Computed values

formula & space group & case & functional & remark & result & experiment \\
\hline
AlYSi & P-6m2, hexagonal & - & DFT (PBEsol) & doubtful & ρ_ph(300 K) in the ab plane 23.43 μΩ·cm; ρ_ph(300 K) along c 25.89 μΩ·cm; total EPC strength λ 0.108; electron mean free path (EMFP) at 300 K 26.11 nm & - \\
ZnGeN2 & R-3m, rhombohedral & biaxially strained by -1% in the (10-10) plane & r2SCAN meta-GGA & - & a-axis lattice constant 2.962 angstrom; lattice parameter c 14.94 angstrom; ρ 7.343 g/cm^3; average nearest-neighbour interatomic distance 2.061 angstrom; shortest bond length from Ge to its first coordination sphere 2.016 angstrom; longest center-to-vertex distance in the Ge coordination polyhedron 2.041 angstrom & - \\
L12 Rh3V & - & uniaxially strained by +0.75% along [111] & MACE-MPA-0 (machine-learned potential) & - & E_strain 1.042 meV/atom; uniaxial stress σ (positive in tension) 3.180 GPa & - \\
MgCdSc8Zr2 & I4/mmm & +0.8% biaxial strain in the (110) plane & r2SCAN meta-GGA & - & volume 24.0 Å3/atom & - \\
Li2GeSe3 & Imm2 & - & BLYP & - & B_0 26 GPa & - \\
V3B4 & Immm, orthorhombic & - & PET-OMat-S (machine-learned potential) & - & volume 8.6 Å3/atom & volume 8.52 Å³/atom (diffraction) \\
Sc2O2S & P-3m1, trigonal & uniaxially strained by -4.5% along [0001] & WC & - & calculated direct band gap 2.921 eV & - \\
antiperovskite AlLa3C & - & - & DFT-LDA & - & near-Fermi-level density of states (DOS, window half-width ≈ 0.4 eV) 0.748 states/eV per atom & - \\
ordered Zr0.5Ti0.5B2 & Immm, orthorhombic & - & r2SCAN meta-GGA & - & total EPC strength λ 0.119; electron mean free path (EMFP) at 300 K 39.21 nm & - \\
In2Al2PBi3 & R3m, rhombohedral & - & r²SCAN+D3(BJ) & - & volume 31.4 Å3/atom & - \\
Sn2PbGeSe2Te2 & Pm & +1.6% biaxial strain in the (001) plane, other dimensions held & r²SCAN+rVV10 & - & lowest optical phonon frequency at Γ (imaginary shown as negative) 23.42 1/cm & - \\
Hg2Mg2S3Se & R3m, rhombohedral & -3% (11-20) biaxial strain, out-of-plane dimension fixed & HSE06 hybrid DFT & - & calculated direct band gap 1.195 eV; E_strain 18.68 meV/atom; average in-plane stress (tensile positive) -4.181 GPa & - \\
BiIn2SbS2 & Cm, monoclinic & uniaxially strained by -3% along [010] & r²SCAN+D3(BJ) & - & lowest optical phonon frequency at Γ (imaginary shown as negative) 42.73 1/cm & - \\
Bi2Au2O2SSe & P4mm, tetragonal & - & HSE06 hybrid DFT & - & calculated direct band gap 1.280 eV & - \\
RhRu & P4/nmm, tetragonal & - & DFT (PBEsol) & - & electron-phonon resistivity at 300 K 8.0 μΩ·cm & - \\
Al4CdAs4S & R3m, rhombohedral & biaxially strained by -0.5% in the (10-10) plane & DFT (PBEsol) & - & volume 23.0 Å3/atom & - \\